Compound  Space group  Case  measured  Functional  Cell volume per atom [Å^3/atom]
gallium aluminum nitride (GaAlN2)  #26  -  -  DFT-HSE06  10.9
LaYSb2B2N2  #99  -  -  DFT-PBEsol  17.7
HgSn  Pm-3m  -  -  r2SCAN+rVV10  25.2
Ba-Sr-Cu-Ga compound BaSr2Cu6Ga3  #12  -  -  DFT-PBEsol  20.8
RuSn2  I4/mcm  +1.6% biaxial strain in the (100) plane  unstrained RuSn2 (I4/mcm): volume = 19.37 Å³/atom (diffraction)  DFT-r2SCAN  20.0
Sb2Ti4O11  #12  -  -  CAM-B3LYP  12.1
Au-Zn-Al compound Au3Zn2Al  #65  under 5 GPa  -  r2SCAN+SOC  15.1
sodium lithium aluminum fluoride (NaLi2AlF6)  #148  -  -  PET-MAD-S 1.6+D3(BJ) (machine-learned potential)  10.2
La-Au-Ga-Al compound LaAuGaAl2  #44  -  -  DFT-r2SCAN  20.7
iron molybdenum germanide (FeMo5Ge2)  #115  -  -  DFT-r2SCAN  14.7
strontium peroxide  #71  +1% axial strain in the [100] direction  unstrained SrO2 (I4/mmm): volume = 13.76 Å³/atom (diffraction)  DFT-PBEsol  15.0
Zr-Mo-Au compound Zr2MoAu  #225  -  -  r2SCAN+SOC  19.0
niobium cadmium bromide (NbCdBr4)  #12  -  -  vdW-DF-cx  27.3
cubic VFeSb  -  -  -  PET-OMat-S (machine-learned potential)  16.2
copper aluminum tin selenide (CuAlSnSe4)  #82  -2% (001) biaxial strain  -  DFT-r2SCAN  24.6
hafnium platinum aluminum antimonide (Hf2Pt2AlSb)  #122  -  -  revPBE0  20.6